First-principles data

AlCuTa₂ in Pmmm was studied in WC, where its D(E) averaged from about 0.2 eV below to about 0.2 eV above EF equals 0.545 states/eV per atom.
WSe3 in P4/ncc was studied in r2SCAN, where its harmonic mean of the directional hole effective masses equals 0.821 m₀.
hexagonal FeSe in P63/mmc was studied in PBE, where its total magnetic moment per atom equals 1.19 Bohr magnetons per atom.
Al₆Cu₂AgCo in P3m1 (+1.6% uniaxial strain along [0001]) was studied in LDA, where its D(E) averaged from about 0.2 eV below to about 0.2 eV above EF equals 0.213 states/eV per atom.
Within PET-MAD-S 1.6 (machine-learned potential), wurtzite AlN in P63mc is found to have a volume per atom of 10.4 Å3/atom. Experiment gives AlN (P63mc) a volume of 10.43 Å³/atom (diffraction).
Within r2SCAN, MnRb₄Ge₂O₇ in P1̄ is found to have a total magnetic moment per atom of 0.36 Bohr magnetons per atom.
In2Si2O7 in C2/m (+3% biaxial strain in the (100) plane, other dimensions held) was studied in HSE06@PBE, where its calculated band gap equals 4.41 eV.
B2 ZnAu in Pm-3m was studied in PBE, where its volume per atom equals 16.2 Å3/atom. Experimentally, ZnAu (Pm-3m) has a volume of 15.48 Å³/atom (diffraction).
ordered LiTa₀.₅Nb₀.₅O₃ in C2/m (-1.2% uniaxial strain along [100]) was studied in PBEsol, where its maximum first-shell bond length around niobium equals 2.039 angstrom and its mean transverse strain ε_trans equals 0.252 %.
Al6P2As3Sb in P3m1 was studied in PBEsol, where its calculated band gap equals 0.00 eV.
Within HSE06@PBE, ordered GaP₀.₅As₀.₅ in Cmm2 is found to have a calculated Eg^dir of 1.980 eV. In experiments on GaP0.5As0.5 (alloy, F-43m), the smallest direct gap is 2.04 eV (polycrystal, 1e+17 carriers per cm³, 300 K, electroreflectance).
Within r2SCAN, In₂CH₂ in I4̄m2 is found to have a crystallographic density Dx of 4.404 g/cc, an average nearest-neighbour interatomic distance of 2.035 angstrom, an a of 4.095 angstrom, a c lattice constant of 10.96 angstrom and an average distance from the In site to its 5 nearest neighbors of 2.148 angstrom.